Mg2CdTi3Ru3Ir3 (Imm2) by MACE-MPA-0 (machine-learned potential) -> energy of formation -0.5 eV per atom
Li-Hf-Pd-Ga compound LiHfPdGa (F-43m) by TPSS -> energy of formation -0.6 eV per atom
potassium tin antimonide (KSnSb) (P3m1) by PBEsol -> energy of formation -0.3 eV per atom
Zn2SnSiN4 (I-4), -2% (001) biaxial strain by MACE-MPA-0 (machine-learned potential) -> energy relative to the unstrained cell 5.829 meV/atom, mean in-plane stress, positive in tension -3.859 GPa
magnesium aluminum silicide (MgAl2Si2) (P-3m1) by PET-OMAD-S (machine-learned potential) -> volume 19 Å³ per atom
Sb2Se2Te (R3m), ε_[0001] = -2%, uniaxial by LDA -> lowest optical phonon at the zone centre (negative if imaginary) 55.38 cm⁻¹
Ga4Se3S (P6_3mc) by rVV10 -> lowest optical phonon at the zone centre (negative if imaginary) 12.51 cm⁻¹
Ti-Nb compound TiNb5 (Cmmm), pressurized to 7.5 GPa by HSE06 -> volume 17 Å³ per atom
RbClF2 (R-3m) by r2SCAN+D4 (remark: without LO-TO splitting) -> top optical phonon 458 cm⁻¹
rubidium oxide (RbO) (Immm) by r²SCAN -> lattice constant a 4.185 Å, lattice constant b 5.995 Å, lattice constant c 7.072 Å, density 3.798 g/cm³, mean distance to the nearest neighbour 2.167 Å, mean distance from Rb to its 6 nearest neighbours 2.837 Å [experimental value: a = 4.201 Å (experimental cell quoted from Crystal Structures 1, on the paper's own axes), density 3.65 g/cm³ (273 K)]
sodium hexafluoroplatinate (Fm-3m) by r²SCAN -> mean electron mass 1.46 electron masses
BaMgSe2 (Pmmn) by PBEsol -> transverse speed of sound in a polycrystal 2.159 km/s, elastic Debye temperature 236.2 K
InAl3BN5 (R3m) by HSE12 -> computed band gap 2.8 eV
R-Nb2O5 (C2/m), -3% uniaxial strain along [001], other dimensions held by PBEsol -> energy relative to the unstrained cell 11.90 meV/atom, uniaxial stress, positive in tension -9.896 GPa
NaLiCdTiO4 (I-4), +3% biaxial (001) strain at constant perpendicular cell length by M08-SO -> computed smallest direct gap 7.616 eV
K4Cu4SeS3 (Imm2), +2.4% (010) biaxial strain by HSE06 -> computed smallest direct gap 1.454 eV, energy relative to the unstrained cell 9.936 meV/atom, mean in-plane stress, positive in tension 2.794 GPa
B2 RuGa by r²SCAN -> volume 14 Å³ per atom [experimental value: volume 13.64 Å³/atom (diffraction)]
Ca-La-In compound CaLaIn4 (Imm2), ε_[100] = -2%, uniaxial by PBEsol -> volume 27 Å³ per atom
lanthanum yttrium thallium sulfide (LaYTl2S4) (P2/m) by r2SCAN+SOC -> volume 28 Å³ per atom
barium strontium calcium sulfide (BaSr3Ca2S6) (Cm) by PBEsol -> hole mass (harmonic mean over directions) 0.504 m_e, shear modulus (Hill average) 33.93 GPa, Young's modulus (Hill average) 84.17 GPa, highest zone-centre vibration of the computed cell 285.1 cm⁻¹, energy of mixing from Ba2CaS3 and Sr2CaS3 in the P-3m1 structure 6.969 meV/atom, Poisson's ratio (Hill average) 0.240
Mg2PbGeSb4 (I-4) by PBEsol -> lowest optical phonon at the zone centre (negative if imaginary) 30.47 cm⁻¹
Pb9Te2Se (C2/m) by r²SCAN -> lowest optical phonon at the zone centre (negative if imaginary) -42.09 cm⁻¹
sodium potassium mercury telluride (NaKHgTe) (F-43m) by DSH -> computed band gap 2.0 eV
Mg-Pt-Sn compound MgPtSn (F-43m) by r2SCAN+SOC -> density of states within about 0.2 eV of the Fermi level 0.419 states/eV per atom, mean Fermi velocity 9.521 10⁵ m/s